* GaI6W (F-43m): HSE06 hybrid DFT calculated E_gap 0.00 eV
* Hf2S2Se4Ta (P3m1): HSE06 hybrid DFT calculated E_gap 0.00 eV
* GeBr3 (R-3), on the lattice of GeI3: HSE06+D3 calculated E_gap 3.90 eV
* I2SeSr2 (R-3m): HSE06+D3 calculated E_gap 3.90 eV
* BiNbO4 (P-1), -0.5% biaxial strain in the (010) plane: r2SCAN meta-GGA calculated E_gap 2.95 eV; vs experiment: unstrained BiNbO4 (P-1): band gap 3.36 eV (powder, diffuse reflectance)
* BiO6Pb2Ru (Fm-3m): HSE06 hybrid DFT calculated E_gap 0.78 eV
* YNiCu (Pmma), +2% biaxial strain in the (100) plane, other dimensions held: HSE06 hybrid DFT calculated E_gap 0.00 eV
* BaO3Ru (P21/m), in the unit cell of SrRuO3: HSEsol calculated E_gap 1.48 eV
* anatase O2Ti: HSE06 hybrid DFT calculated E_gap 3.72 eV; vs experiment: band gap 3.2 eV (anatase)
* AsO8Sc2V (Amm2): HSE06 hybrid DFT calculated E_gap 4.79 eV
* CuNi3Pd2Sn2 (Pm): HSE06 hybrid DFT calculated E_gap 0.00 eV
* AsAuSr (P-6m2), under biaxial strain of +2.4% in the (0001) plane, other dimensions fixed: LAK calculated E_gap 0.00 eV
* AgAlPdZn (P42/mmc): HSEsol calculated E_gap 0.00 eV
* TiPdGe (P-62m), +2.4% uniaxial strain along [0001]: r2SCAN meta-GGA calculated E_gap 0.00 eV
* C7H11NO5 (P-1), +2% strain applied along the [010] axis: vdW-DF3-opt2 calculated E_gap 2.72 eV
* CuGaO6Si2 (R3), -1% isotropic strain within the (0001) plane: Hartree-Fock calculated E_gap 12.93 eV